Formula, Space group, System, observed, Theory, Theoretical bandgap energy [eV]
ThPt2Si2, P4/nmm, "(100) surface, 4.3 Å film", -, DFT (PBEsol), 0.0
NbTaV2O8, Pm, -, -, r2SCAN meta-GGA, 0.0
A-type Y2O3, P-3m1, -, "Y2O3 (Ia-3): optical gap = 5.61 eV (polycrystal, Tauc analysis of the UV absorption edge)", PBE0@PBE, 6.7
beta-InSe, -, "2D slab, N = 2 layers", "bulk InSe (P63/mmc): band gap = 1.27 eV (300 K, optical absorption)", WC, 1.1